With LDA, we obtain for the Heusler TiCo₂Sn (110) surface (4.3 Å thin film) an electron work function of 4.32 eV. Calculations on the Al₄P₃As (010) surface in Cm, #8 (9.8 Å thin film) with MS2 yield an ionization potential (IP) of 5.88 eV. With HSE06@PBE, we obtain for the Mg₃Zn₃SSe₅ (010) surface in Cm, #8 (12.3 Å thin film) a calculated smallest valence-to-conduction band gap at the same k-point of 3.038 eV. Calculations on YCo₂Ge₂ in I4/mmm, #139 with LDA (remark: doubtful: the average over energy may be far from the value at the Fermi level itself, and can even change the other way) yield a density of states within about 0.4 eV of the Fermi energy of 0.698 states/eV per atom. Calculations on the Fe₄Co (100) surface in C2/m, #12 (3.5 Å thin film) with r2SCAN (remark: doubtful: it includes the strain energy of another functional's geometry) yield a surface energy γ of 3.35 J/m2. Calculations on the MoCoSi (110) surface in F-43m, #216 (9.7 Å thin film) with RPBE yield an electron work function of 4.36 eV. Calculations on the (0001) surface of hexagonal-diamond Ge in P63/mmc (16.7 Å film, hydrogen-capped) with HSE06 yield an E_vac − E_CBM of 4.06 eV. With r2SCAN, we obtain for the Pb₇S₆Se (110) surface in C2/m, #12 (8.3 Å thin film) an ionization potential (IP) of 4.86 eV. Calculations on a neutral gallium-on-antimony antisite defect (site 7 of 7) in Ga₄Al₃Sb₇ in R3m, #160 (42-atom simulation cell, with respect to the elemental phases) with r²SCAN+rVV10 (remark: doubtful: it includes the strain energy of another functional's geometry) yield a defect formation enthalpy ΔH_f of 1.92 eV. With PBEsol, we obtain for Al₅In₃O₁₂ in P1, #1 a calculated VBM–CBM gap of 2.61 eV. Calculations on a two-dimensional structure of Bi₃Sb₂AsSe₃Te₆ with HSEsol (remark: doubtful: it includes the strain energy of another functional's geometry) yield a mixing enthalpy ΔH_mix with respect to BiSbSeTe₂ and BiAsSeTe₂ in the same 2D structure of 9.875 meV/atom. With LDA, we obtain for a two-dimensional structure of WMoS₃Te in Pm, #6 (2 monolayers) (remark: doubtful) an E_vac − E_CBM of 5.44 eV. Calculations on Al6As3SbP2 in Cm with PBE (remark: doubtful: it includes the strain energy of another functional's geometry) yield a ΔE_f of -0.47 eV per atom. Calculations on the (001) surface of CoCrSi2 in P21 (9.0 Å film) with r2SCAN yield an electron work function of 3.93 eV. With EAM (force field), we obtain for the NiAgCu₂ (100) surface in I-4m2, #119 (7.4 Å thin film) a surface energy γ of 1.34 J/m2. Calculations on a substitutional phosphorus impurity at the selenium site (3-fold site) in rhombohedral Bi₂Se₃ (doped with 16.7% phosphorus) with PBEsol yield a calculated widest DOS gap near the Fermi level E_F of 0.438 eV and a calculated occupied-unoccupied gap of 0.000 eV. In experiments on undoped Bi2Se3 (tetradymite, R-3m), the band gap is 0.27 eV (298 K). With PET-OMat-S+D3(BJ) (machine-learned potential), we obtain for a substitutional bismuth impurity at the selenium site in In₂SeS in P-6m2, #187 (1 of 8 replaced) a substitutional energy of 2.08 eV. Calculations on a substitutional hafnium impurity at the zirconium site in Ba₂ZrTiO₆ in Fm-3m, #225 (1 of 4 replaced) with r2SCAN yield a calculated widest DOS gap near the Fermi level E_F of 2.827 eV and a calculated occupied-unoccupied gap of 2.827 eV. In experiments on undoped Ba2ZrTiO6 (alloy, Pm-3m), the band gap is 3.3 eV (diffuse reflectance). With PBEsol, we obtain for the rutile-type IrO₂ (001) surface (7.9 Å thin film) a surface energy γ of 2.83 J/m2. Calculations on Na₂LiN₃O₆ in Imm2, #44 with PBEsol yield a theoretical density of 2.166 g cm⁻³, an avg. NN distance r_NN of 1.540 angstrom, a cell length a of 5.272 angstrom, a cell length b of 10.27 angstrom, a c of 5.407 angstrom and an average distance between Na and its 7 nearest neighbours of 2.452 angstrom. With PBE, we obtain for a neutral sulfur-on-selenium antisite defect in La₂SSe₂ in P-6m2, #187 (35-atom simulation cell, with respect to the elemental phases) a defect formation enthalpy ΔH_f of -0.15 eV. With r2SCAN, we obtain for a two-dimensional structure of PtSe₂ (remark: doubtful: the k-points may have missed a band edge, or a crossing of bands) an E_vac − E_CBM of 4.38 eV. With PBE+D3(BJ), we obtain for ZrSnSe₂S₂ in P2/m, #10 a ΔE_f of -0.91 eV per atom. Calculations on the CoNiSi₄ (11-20) surface in R-3m, #166 (3.8 Å thin film) with PBE yield an electron work function of 4.61 eV.